Calculated properties

SrBi3Te4 (Pm-3m, cubic) was studied in r²SCAN+rVV10, where its density ρ equals 7.43 g/cm^3, its signed distance to the hull of all other phases (positive above) equals 145 meV/atom, its energy of cohesion equals 2.99 eV per atom and its density of states at the Fermi level equals 0.55 per eV per atom.
Ba4Sc2Nb10O17F2 (I4/mmm, tetragonal) was studied in DFT (r2SCAN), where its volume equals 14 A^3/atom.
Co2ZrAl (Fm-3m, cubic) was studied in DFT (r2SCAN), where its net magnetization equals 0.0 μ_B/atom. Experimentally, it has a saturation moment per atom of 0.152 μB (at 4.2 or 5 K).
Within HSE06 (on a learned potential's structures, which DFT didn't relax again where its forces were small, with any size correction from that potential's own relaxations, and in HSE06's lattice), NaBaSnTaO6 (P4_2/mmc, tetragonal) (ion: Cu, by: interstitial, directions: 1) is found to have a lowest barrier to long-range interstitial Cu migration with the HSE06 hybrid functional of 3.62 eV.
BaPb2F6 (Immm, orthorhombic) was studied in r²SCAN+U, where its volume equals 18 A^3/atom.
Co2NiGe6 (Immm, orthorhombic) was studied in DFT (r2SCAN), where its density ρ equals 7.65 g/cm^3, its signed distance to the hull of all other phases (positive above) equals 42 meV/atom, its energy of cohesion equals 4.22 eV per atom and its density of states at the Fermi level equals 0.26 per eV per atom.
Within r²SCAN+rVV10, the (001) surface of NbPS (Immm) is found to have a workfunction of 5.2 eV.
Y6AlGe2S14 (P3) was studied in DFT (r2SCAN), where its volume equals 21 A^3/atom.
Mg3ZnSe4 (P-43m, cubic) was studied in r²SCAN+rVV10, where its shear modulus G equals 19 GPa and its Young's modulus E equals 52 GPa.
Within DFT (r2SCAN), FeNi6Pt2 (C2/m, monoclinic) is found to have a heat of formation of -0.1 eV per atom.
Within r²SCAN+rVV10, CsInSe2 (R-3m, rhombohedral) (without spin polarization) is found to have a density ρ of 5.59 g/cm^3 and an energy of cohesion of 3.24 eV per atom.
Sr2CoScPO3 (P4/nmm) was studied in DFT (r2SCAN), where its density ρ equals 4.83 g/cm^3, its signed distance to the hull of all other phases (positive above) equals -1 meV/atom, its energy of cohesion equals 5.64 eV per atom and its density of states at the Fermi level equals 0.11 per eV per atom.
In4SnS4 (Pa-3, cubic) was studied in HSEsol, where its computed min. direct gap equals 2.18 eV, its computed energy gap including spin-orbit interaction equals 2.11 eV, its density ρ equals 4.95 g/cm^3 and its signed distance to the hull of all other phases (positive above) equals -32 meV/atom. In the lab, In4SnS4 (cubic) shows a density of 4.981 g/cm³ (calculated from X-ray cell).
Within the study of a defect (r²SCAN, against HSE06's band edges), the Li(Zn) defect in CdZnTe2 (I-42d, tetragonal) is found to have a formation energy of the defect with the Fermi level at mid-gap, under growth conditions that favour it of 0.06 eV.
GdHf3Ti7AsO24 (P1, triclinic) was studied in DFT (r2SCAN), where its heat of formation equals -3.3 eV per atom.
A (101)-oriented surface of Sc17Mo3TcO36 (P1, triclinic) was studied in DFT (r2SCAN), where its surface energy σ equals 1.3 J/m^2.
Within DFT (r2SCAN), SnAs2O7 (P2_1, monoclinic) is found to have a density ρ of 4.26 g/cm^3, a signed distance to the hull of all other phases (positive above) of 9 meV/atom and an energy of cohesion of 4.34 eV per atom.
Within DFT (r2SCAN), SrPd2As2 (I4/mmm) is found to have a heat of formation of -0.8 eV per atom.
Sr2LaAlO5 (Pbcm) was studied in PBEsol ΔSCF, scaled to measurement, where its estimated position of the lowest-energy 4f–5d absorption of trivalent cerium equals 2.83 eV.
A (110)-oriented surface of BaSr2BiI2Br (P4/mmm, tetragonal) was studied in DFT (r2SCAN), where its surface energy σ equals 0.3 J/m^2.
Within r²SCAN+rVV10, MnGeO3(SO4) (P-3, trigonal) is found to have a volume of 10 A^3/atom.
Within G0W0 with spin-orbit coupling, Y2Te5O13 (P-1, triclinic) is found to have a computed band-gap energy of 4.8 eV.
Tl2WO6 (Pbcn, orthorhombic) was studied in DFT (r2SCAN), where its volume equals 13 A^3/atom.
LiFe4B4 (P42/n) was studied in DFT (r2SCAN), where its volume equals 10 A^3/atom.
Within DFT (r2SCAN), dihafnium selenide (Hf2Se) (P6_3/mmc, hexagonal) is found to have an elongation of the equilibrium crystal habit of 1, a Wulff shape flatness of 1.17, a proportion of the equilibrium particle surface occupied by the dominant facet type of 30 %, a weighted surface energy γ̄ (Wulff shape) of 1.55 J/m^2, an E_form (5 nm NP) of -0.675 eV per atom and a sphericity of the equilibrium crystal shape of 0.94.
A (041)-oriented surface of Sc2PtGe6 (Cmmm, orthorhombic) was studied in DFT (r2SCAN), where its workfunction equals 4.2 eV.
Within a learned potential, on a structure that the potential relaxed and DFT didn't, Y3AuO6 (Cmmm) is found to have a volume after relaxation with a machine-learning interatomic potential instead of DFT of 14.16 A^3/atom, a formation energy from a machine-learning potential on its own relaxed structure without DFT relaxation of -3.063 eV per atom and a ΔE_MLIP vs. competing phases (MLIP-relaxed, not DFT-relaxed) of 22 meV/atom.
Within DFT (r2SCAN), CaSc8SiS10 (P1, triclinic) is found to have a volume of 20 A^3/atom.
Mg3Ga10Sn3P16 (P-43n, cubic) was studied in derived from HSE06, and from the study of doping limits (r²SCAN, against HSE06's band edges), where its energy difference between the n-type and p-type doping limits equals 0.60 eV.
Within DFT (r2SCAN), Gd4NiHf2O12 (P-1) is found to have a volume of 13 A^3/atom.
Mg5Ag4Ga2 (Pbam, orthorhombic) was studied in DFT (r2SCAN), where its density ρ equals 5.73 g/cm^3, its signed distance to the hull of all other phases (positive above) equals 56 meV/atom, its energy of cohesion equals 2.48 eV per atom and its density of states at the Fermi level equals 0.28 per eV per atom.
Within DFT-PBEsol, Ti4Ag2Au3C3 (P6_3/mmc, hexagonal) is found to have a net magnetization of 0.0 μ_B/atom.